Simulation summary

OFR2 predicts that monoclinic AlGa3Sn4S4 (#6) (under 4.5 GPa pressure) (remark: doubtful: the cells may differ in a second way, such as a distortion that only some of them made, so their differences needn't come from the stated change) has a D(E) averaged from about 0.4 eV below to about 0.4 eV above EF of 0.269 states/eV per atom. rev-vdW-DF2 gives rhombohedral SiCl3 (#148) (+2.25% shear deformation between [1-100] and [11-20]) a strain energy of 0.313 meV per atom and a shear stress of 0.151 GPa. PET-MAD-S 1.6 (machine-learned potential) predicts that monoclinic Ba2CdAuZn4 (#6) (remark: without LO-TO splitting) has a highest Γ-point phonon frequency of 170 cm⁻¹. GFN1-xTB (tight binding) gives rhombohedral Ru (ruthenium metal) (#166) a cell volume per atom of 14.1 Å^3/atom. Measurements on Ru (P63/mmc) find a volume of 13.55 Å³/atom (diffraction). GGA-PBEsol gives Ag3TaSSe3 (R3m) a lowest zone-centre optic mode frequency (negative when imaginary) of 43.27 cm⁻¹. r²SCAN predicts that a 2D sheet of InTe (indium monotelluride) has an EA of 3.78 eV. GGA-PBEsol gives tetragonal Ta5Cr4 (#139) a cell volume per atom of 14.8 Å^3/atom. GGA-PBEsol gives tetragonal Mg2HgZn2S5 (#119) (at the lattice parameters of Mg2HgZn2Se5) a directional harmonic mean hole mass ⟨1/mh*⟩⁻¹ of 0.480 m_e.